Simulation summary

Calculations on Zn$_2$SrP$_2$ (P-3m1) with HSEsol yield a calculated min. direct gap of 1.74 eV, a crystal density of 4.64 g/cm3 and an E$_{hull}$ (compound itself excluded from the hull) of -103 meV atom⁻¹. In experiments on it, the smallest direct gap is 1.89 eV (powder, diffuse reflectance).
Calculations on Pd$_2$P$_2$O$_7$ (C2/m) with HSE yield a calculated bandgap energy of 2.79 eV.
With r2SCANh, we obtain for MnCrO4 (I41/a) an atomic volume of 9.2 Å³ per atom. When MnCrO4 (Cmcm) is measured, the volume is 12.84 Å³/atom (298 K, diffraction).
With r²SCAN, we obtain for NiCoFe$_2$ (P4/mmm) a magnetic moment of 2.15 μB per atom.
Calculations on CuNaCl$_2$ (I-42d) with GGA-PBE yield a heat of formation of -1.09 eV/atom.
With r2SCAN+rVV10, we obtain for downeyite (SeO$_2$) an atomic volume of 14.5 Å³ per atom. When it is measured, the volume is 14.58 Å³/atom (139 K, diffraction).
With r2SCAN+rVV10, we obtain for Nb$_2$Se (P4/nmm) a crystal density of 7.71 g/cm3, an E$_{hull}$ (compound itself excluded from the hull) of 7 meV atom⁻¹, a cohesive energy per atom of 6.04 eV/atom and a density of states at the Fermi energy of 0.61 per eV per atom.
Calculations on CsNa2Sb (P-3m1) with r2SCAN+rVV10 yield a magnetic moment of 0.00 μB per atom.
With r2SCAN with spin-orbit coupling, we obtain for SrI$_2$O$_6$ (P-3) a valence-band-edge spin splitting calculated with r²SCAN of 0.000 meV, a r2SCAN Rashba coefficient α$_R$ at the valence band maximum of 0.00 eV Å, a r²SCAN spin-splitting energy ΔE at the CBM of 0.000 meV, a CBM Rashba splitting parameter calculated with r²SCAN of 0.00 eV Å and a valley splitting Δ$_v$ of the valence band edge at the r²SCAN level of 0.000 meV.
With r²SCAN, we obtain for CoBaO$_3$ (R-3m) a crystal density of 6.52 g/cm3, an E$_{hull}$ (compound itself excluded from the hull) of 65 meV atom⁻¹, a cohesive energy per atom of 5.04 eV/atom and a density of states at the Fermi energy of 0.42 per eV per atom. When CoBaO3 (BaNiO3 type, P63/mmc) is measured, the density is 6.1 g/cm³.
Calculations on Os$_3$UPa$_4$ (Im-3m) with r²SCAN yield a crystal density of 17.66 g/cm3, an E$_{hull}$ (compound itself excluded from the hull) of 236 meV atom⁻¹, a cohesive energy per atom of 7.05 eV/atom and a density of states at the Fermi energy of 1.44 per eV per atom.
With GGA-PBE, we obtain for PbF$_4$ (I4$_1$22) a heat of formation of -1.80 eV/atom. As measured, PbF4 (I4/mmm) has a formation enthalpy of -225.1 kcal/mol, or -1.952 eV/atom (single crystal, 298 K).
Calculations on MnCuCsF$_6$ (P-1) with r2SCAN+U yield an atomic volume of 15.6 Å³ per atom.
With r²SCAN, we obtain for Ca$_3$CN$_2$Te$_2$ (C2/m) a crystal density of 3.65 g/cm3, an E$_{hull}$ (compound itself excluded from the hull) of 56 meV atom⁻¹ and a cohesive energy per atom of 4.92 eV/atom.
Calculations on GeRuO4 (I41md) with HSE yield a heat of formation of -1.40 eV/atom.
With r2SCAN+rVV10, we obtain for BiSrAgTe$_3$ (Cmcm) a B$_0$ of 41 GPa.
With r²SCAN, we obtain for CaMgIr4B4 (F222) a heat of formation of -0.63 eV/atom.
With r²SCAN, we obtain for AlReSi (Fdd2) a crystal density of 9.95 g/cm3, an E$_{hull}$ (compound itself excluded from the hull) of 77 meV atom⁻¹ and a cohesive energy per atom of 5.70 eV/atom.
With HSE, we obtain for Cs2ScIO6 (Fm-3m) a calculated bandgap energy of 3.08 eV.
With DD-r2SCANH with spin-orbit coupling, we obtain for InMgF$_3$ (R-3) a calculated bandgap energy of 2.43 eV.
With G0W0 with spin-orbit coupling, we obtain for HgAgTlTeSe (Cmc2$_1$) a calculated bandgap energy of 1.44 eV.
With r²SCAN, we obtain for LuSCl (P2$_1$/c) a crystal density of 5.77 g/cm3, an E$_{hull}$ (compound itself excluded from the hull) of 46 meV atom⁻¹ and a cohesive energy per atom of 5.26 eV/atom.
Calculations on double perovskite ReCoCa$_2$O$_6$ with r2SCAN+U yield a magnetic moment of 0.20 μB per atom.
Calculations on RuThC$_6$ (P6/mmm) with r2SCAN+rVV10 (remark: the magnetic order is undecided) yield a magnetic moment of 0.07 μB per atom.
With r²SCAN, we obtain for KScTe2 (R-3m) a magnetic moment of 0.00 μB per atom.
Calculations on TiGa$_2$O$_5$ (Cmcm) with GGA-PBE yield a heat of formation of -2.25 eV/atom.
Calculations on Mn$_4$ZnS$_8$ (F-43m) with GGA-PBEsol yield a heat of formation of -0.65 eV/atom.
With PBE0, we obtain for BeSO$_4$ (Cc) a magnetic moment of 0.00 μB per atom.
With HSE, we obtain for Hf$_2$Lu$_2$O$_7$ (C2/m) a calculated min. direct gap of 5.06 eV, a calculated SOC-corrected band gap of 5.05 eV, a crystal density of 10.02 g/cm3 and an E$_{hull}$ (compound itself excluded from the hull) of 69 meV atom⁻¹. When Hf2Lu2O7 (defect-fluorite, Fm-3m) is measured, the density is 9.95 g/cm³.
Calculations on LiSiBO$_4$ (I-4) with GGA-PBE yield a B$_0$ of 87 GPa.
With GGA-PBEsol, we obtain for Re$_7$B$_3$ (P6$_3$mc) a crystal density of 18.78 g/cm3 and a density of states at the Fermi energy of 0.50 per eV per atom. Experimentally, it has a density of 18.63 g/cm³ (hexagonal, theoretical density from lattice).
With r²SCAN, we obtain for BaTe$_2$O$_7$ (C2/c) a magnetic moment of 0.00 μB per atom.